Calculated properties

orthorhombic Nb₅Ir (Cmmm, no. 65), P = 4 GPa
functional: r²SCAN
cell volume per atom: 16.9 A^3/atom

Al2TiO5 (Pnnm), +1% biaxial strain in the (010) plane
functional: PET-MAD-S 1.6 (machine-learned potential)
cell volume per atom: 11.9 A^3/atom

tetragonal ZrV₂N (P4/nmm, no. 129)
functional: HSE06
cell volume per atom: 12.8 A^3/atom

cubic AuAl (P2₁3, no. 198)
functional: PET-OMAD-S (machine-learned potential)
cell volume per atom: 16.3 A^3/atom

FrNa2LiCu2P2 (C2/m)
functional: PET-MAD-S 1.6 (machine-learned potential)
remark: doubtful: it relaxed to a cell whose proportions differ from the given one's by over 8%
cell volume per atom: 24.9 A^3/atom

rhombohedral Ba₂CuB₂O₆ (R3̄m, no. 166)
functional: SOGGA
cell volume per atom: 12.0 A^3/atom
experiment: Ba2CuB2O6 (Pnma): volume = 14.30 Å³/atom (diffraction)

tetragonal La₂Zn₅Al₃ (P4̄m2, no. 115)
functional: SOGGA
cell volume per atom: 19.2 A^3/atom

monoclinic CdSbSe₂Cl (C2/m, no. 12)
functional: r²SCAN+D3(BJ)-ATM
cell volume per atom: 26.4 A^3/atom